First-principles data

In$_3$AlP$_2$Sb$_2$ [#6] by PET-MAD-S 1.6 (machine-learned potential) => volume 28.7 Å³ per atom
In6S7 [P21/m], +1.6% uniaxial strain along [010] by PBEsol (remark: doubtful: the gap is so narrow that the bands may be crossed or inverted) => calculated band gap 0.02 eV [expt.: unstrained In6S7 (P21/m): band gap = 0.64 eV (single crystal, electrical conductivity and Hall coefficient against temperature)]
ordered GeS$_{0.75}$Se$_{0.25}$ [#25] by r2SCAN+rVV10 (remark: doubtful) => hole mass (harmonic mean over directions) 0.125 m_e
VZnGa$_2$ [#119], under uniaxial strain of +2.4% in the [001] direction by vdW-DF3-opt2 => density of states within about 0.2 eV of the Fermi level 0.464 states/eV per atom, mean Fermi velocity 3.837 10⁵ m/s, energy relative to the unstrained cell 4.803 meV/atom, uniaxial stress, positive in tension 4.429 GPa
Nb$_3$Pt$_4$ [#139] by PBEsol => energy of formation -0.60 eV per atom
PtNO$_2$F$_6$ [#65], at 8 GPa by r2SCAN+D3(BJ) => net moment 0.10 μB per atom
UAgGa [P63/mmc] by r2SCAN => energy of formation -0.17 eV per atom
MoIr$_3$ [#194], under uniaxial strain of +3% in the [1-100] direction by PET-OMAD-S (machine-learned potential) => energy relative to the unstrained cell 17.55 meV/atom, uniaxial stress, positive in tension 13.36 GPa
TiSi [#123], in the TiAl lattice by r2SCAN => mean Fermi velocity 4.582 10⁵ m/s, elastic constant C11 185.8 GPa, elastic constant C12 7.04 GPa, elastic constant C13 49.86 GPa, elastic constant C33 166.3 GPa, elastic constant C44 41.54 GPa
Ru3RhPt2 [P3m1] by HISS => density of states within about 0.2 eV of the Fermi level 0.704 states/eV per atom
NiCo$_2$Ge$_2$ [#127] by LDA => density of states within about 0.2 eV of the Fermi level 0.695 states/eV per atom
C18H12AgS12 [P-1] by optB86b-vdW (remark: doubtful: it includes the strain energy of another functional's geometry) => energy of formation 0.06 eV per atom
CsMnC3N3 [Fm-3m], -0.75% uniaxial strain along [111] by r2SCAN => density of states within about 0.4 eV of the Fermi level 0.212 states/eV per atom, spin polarisation near the Fermi level -100 %, largest spin moment on one atom 1.488 μB
Fe$_2$Pd$_7$ [#69], magnetic moments reversed on every other (010) plane by PBEsol => net moment 0.00 μB per atom
RhNiAl2 [Pmma] by r2SCAN+rVV10 (remark: doubtful: it includes the strain energy of another functional's geometry) => energy of formation -0.90 eV per atom
CaCu3O4 [Pm-3n] by r2SCAN => volume 10.7 Å³ per atom